Formula, Space group, System, Method, Remark, Electron effective mass m* [m₀], measured
LiPF6, R-3, +3% biaxial strain in the (0001) plane, PBEsol, -, 0.81, -
rhombohedral Ga3B2P5, "R3m, #160", -, PBE, -, 0.35, -
monoclinic ordered W0.5Mo0.5S1.75Se0.25, "Pm, #6", -, MS2, -, 0.56, -
tetragonal ordered GeZr0.5Ti0.5O3, "P4mm, #99", -, r2SCAN, -, 0.44, -
rhombohedral ordered Sn0.2Si0.8C, "R3m, #160", +1.5% (10-10) biaxial strain, PBEsol, -, 0.37, -
trigonal ordered In0.5Ga0.5P, "P3m1, #156", -0.75% (10-10) biaxial strain, PBEsol, -, 0.07, "In0.5Ga0.5P (alloy, F-43m): electron mass = 0.092 m_e (film, optically detected cyclotron resonance)"
rhombohedral gallium monophosphide, "R-3m, #166", -, PBE, -, 0.26, "GaP (F-43m): electron mass = 0.25 m_e (n-type, cyclotron mass, B along [100], pulsed-field cyclotron resonance)"
Cu2Al2Se3Te, C2, -0.8% uniaxial strain along [100], PBEsol, -, 0.12, -
B2NP, Pmm2, -, mBJ, -, 0.76, -
diamond (carbon), -, pressure: 2 GPa, PBE, -, 0.40, "C (diamond, Fd-3m) at ambient pressure: electron mass = 0.386 m_e (single crystal, conductivity, time-resolved cyclotron resonance)"
Zn4Te3Se, P-43m, -, PBEsol, -, 0.08, -
tetragonal sodium tetrafluoroaurate(III), "I4/mcm, #140", -, PBEsol, doubtful, 2.32, -
trigonal ordered Sn0.5Si0.5O2, "P-3m1, #164", -, r2SCAN, -, 0.50, -
monoclinic BiPTa2O4S4, "Cm, #8", -, PBE, -, 0.88, -
orthorhombic Sb2CO5, "Imm2, #44", -, LDA, -, 0.54, -
trigonal ScInAlN3, "P3m1, #156", -, PBE, -, 0.54, -
trigonal caesium bismuth bromide, "P-3m1, #164", uniaxial strain ∥ [1-100]: +4.5%, PBE+D4, -, 0.40, -
rhombohedral LiFeC2O6, "R32, #155", -, SCAN, doubtful, 5.83, -
rhombohedral InSbSe3, "R3m, #160", +0.75% (0001) biaxial strain, LDA, -, 0.28, -
PtZrTiS6, -, two-dimensional (2D) nanosheet, GFN1-xTB (tight binding), doubtful, 3.69, -
tetragonal CdSnO2, "P4mm, #99", -, TASK, -, 0.38, -
rhombohedral InAlO3, "R3c, #161", -, r2SCAN+D4, -, 0.30, -
trigonal ordered Cd0.5Zn0.5Se0.5Te0.5, "P3m1, #156", -, PBE, -, 0.07, -
Pb2ZrSnO6, Pmm2, -0.5% biaxial strain in the (001) plane, optB88-vdW, -, 0.49, -